First-principles data

crystal	symmetry	system	theory	remark	result	expt.
YCo2Ga2	I4/mmm	-	PET-OMat-S (machine-learned potential)	-	bulk modulus K 112 GPa	-
trimanganese dinitride	I4/mmm, tetragonal	-3% uniaxial strain along [001]	PBEsol	not the ground state	mean ε_trans 1.191 %	-
CsCl-type plutonium monosulphide	-	-	PBEsol	without LO-TO splitting	highest Γ-point phonon frequency 181 cm-1	-
AlGaTe₂	Cm, monoclinic	-	HLE17	doubtful	m_e* 0.36 m₀	-
Fe3CuN	Pm-3m	-	LDA	-	lowest zone-center optical phonon frequency (negative if imaginary) 123.9 cm-1	-
SrRuFeO6	P-31c	-	PBEsol	doubtful	net spin moment 0.00 Bohr magnetons per atom	-
HoIr₃Cu₂	P6/mmm, hexagonal	on the lattice of HoCo3Cu2	HSE06	-	net spin moment 0.41 Bohr magnetons per atom	-
K2GeBr4	I4/mmm	-	PBEsol	-	m_e* 0.16 m₀	-
Ag3P11	Cm	+2% biaxial strain in the (100) plane	HSE06	-	lowest photon energy hν with α ≥ 10 μm⁻¹ 2.407 eV; reflectivity at 589 nm 33.61 %; real part of the complex refractive index at 589 nm 3.756; extinction coefficient k at 589 nm 0.106; real part of the complex refractive index at 193 nm 1.936; extinction coefficient k at 193 nm 2.240	-
Sc5FePd4	P4/mmm	-	PBEsol	without LO-TO splitting	highest Γ-point phonon frequency 311 cm-1	-
VTaO₄	P2/c, monoclinic	-	HISS	-	volume 10.8 Å³ per atom	-
K2SnAs2	Ibam	+0.8% uniaxial strain along [010]	r2SCAN	doubtful	orientationally averaged effective hole mass (harmonic average) 1.419 m₀	-
Al₃BP₄	R3m, rhombohedral	-	revTPSS	-	m_e* 0.35 m₀	-
MgCoNi3O8	R-3m	-1.5% biaxial strain in the (11-20) plane	HSE06	-	mean density of states in a window of roughly ±0.4 eV centred on E_F 0.369 states/eV per atom; energy relative to the unstrained structure 3.396 meV per atom; avg. in-plane stress (+ = tension) -3.707 GPa	-
Ca₂RuBiO₆	C2/m, monoclinic	-	r2SCAN	-	formation energy -2.04 eV per atom	-
Ba5SrLa2In8	I4/mmm	+1% biaxial strain in the (100) plane	HSE06	-	mean density of states in a window of roughly ±0.4 eV centred on E_F 0.542 states/eV per atom; energy relative to the unstrained structure 1.623 meV per atom; avg. in-plane stress (+ = tension) 0.704 GPa	-
InLaAu₂Zn₂	C2/m, monoclinic	-	LDA	-	calculated band gap 0.00 eV	-
Bi3S3Se2	I4/mmm	-	rev-vdW-DF2	-	volume 25.3 Å³ per atom	-
CuAu-ordered CuInS2	P-4m2	-1.6% biaxial strain in the (001) plane	r2SCAN	-	volume 21.0 Å³ per atom	unstrained CuInS2 (I-42d): volume = 21.04 Å³/atom (diffraction)
BC₂V₆	R3̄, rhombohedral	-	r2SCAN	-	calculated band gap 0.00 eV	-
SrS	Pm-3m	-	v2-sregTM	-	calculated band gap 1.82 eV	SrS (Fm-3m): band gap = 4.1 eV (298 K)
K₂InH₅	P4/mmm, tetragonal	-	LDA	-	bulk modulus K 21 GPa	-
TaMoCo₅Ni	P4/mmm, tetragonal	-	MGGAC	-	mean density of states in a window of roughly ±0.2 eV centred on E_F 0.410 states/eV per atom; spin polarisation of the electronic states near the Fermi level -17.46 %; maximum spin magnetic moment on a single atom 0.805 μB	-
Ba₃CaPb₂O₉	P3̄m1, trigonal	-	PBEsol	-	calculated band gap 0.00 eV	-
Ta₃B₂	P4/mbm, tetragonal	-	r2SCAN	-	lattice constant a 6.188 angstrom; c lattice constant 3.293 angstrom; volumetric mass density 14.87 g/cm³; average distance from each atom to its closest neighbor 2.241 angstrom; shortest B–neighbor distance in the first coordination shell 1.896 angstrom; distance from B to its farthest first-shell neighbor 1.896 angstrom	a = 6.184 Å (U3Si2 type), density = 15 g/cm³ (X-ray)
CaCu₂Al	R3̄m, rhombohedral	-	PBEsol	-	Debye temperature from elastic constants 353.6 K	-
NiPbH6	R-3m	-	SCAN	-	calculated band gap 2.69 eV	-
Mg₂HfZrRh₂Ga₂	P4̄m2, tetragonal	P-4m2 order with 67% unlike pairs	r2SCAN	-	volume 17.0 Å³ per atom	-
TiSiC2	R3m	R3m order with 25% unlike pairs	r2SCAN	-	lattice constant a 3.185 angstrom; c lattice constant 31.99 angstrom; volumetric mass density 3.545 g/cm³; average distance from each atom to its closest neighbor 1.936 angstrom	-
ScMn₂B₆	Immm, orthorhombic	no spin	WC	doubtful: it includes the strain energy of another functional's geometry	ΔE vs. FM start -16.95 meV per Mn atom	-
SrAg₂Pt	Cmcm, orthorhombic	on the lattice of SrMg2Pt	PBEsol	-	mean density of states in a window of roughly ±0.2 eV centred on E_F 0.350 states/eV per atom	-
BaYCu₂Pb₂	P3̄m1, trigonal	-	PBEsol	-	mean density of states in a window of roughly ±0.2 eV centred on E_F 0.466 states/eV per atom	-